DFT results

Crystal & Space group & Case & Method & Calculated VBM–CBM gap [eV] & experimental value \\
\hline
Co2 Pd2 Pt1 & I4mm & on the lattice of Co2Pd2Ni & DFT (LDA) & 0.00 & - \\
1T-titanium ditelluride & P$\bar{3}$m1 & -3% biaxial strain in the (11-20) plane & HSE06+D3(BJ) & 0.00 & unstrained TiTe2 (P-3m1): band gap = 0 eV (metallic, no gap) \\
Tl3ClBr2 & P-3m1 & - & DFT-HSE06 & 3.06 & - \\
C3 Ge4 Si1 & Pmm2 & - & GW (G0W0 from HSE06) & 0.73 & - \\
Mn6Fe3Co2Ni & Cm & +1% biaxial strain in the (001) plane & DFT-PBEsol & 0.00 & - \\
Zn3Ge & Pmmn & on the lattice of Cu3Ge & vdW-DF & 0.00 & - \\
Ni1 Pd1 Pt1 Si3 & Pm & - & HISS & 0.00 & - \\
La3TiAl2O9 & P-3m1 & -1.5% biaxial strain in the (11-20) plane & DFT-PBEsol & 0.00 & - \\
Co4 Ni4 Pt1 & I4/mmm & -2.4% uniaxial strain along [100] & PBEsol+DMFT & 0.00 & - \\
Mg2SiO4 & P-3m1 & -1.6% biaxial strain in the (0001) plane & r²SCANh & 6.67 & unstrained Mg2SiO4 (forsterite, Pnma): band gap = 8.8 eV \\
Bi1 La1 O3 & P$\bar{3}$m1 & on the lattice of YBiO3 & DFT-HSE06 & 3.56 & - \\
B6 Ca1 Cr1 V1 & Imm2 & -1.6% biaxial strain in the (001) plane & DFT-HSE06 & 0.00 & - \\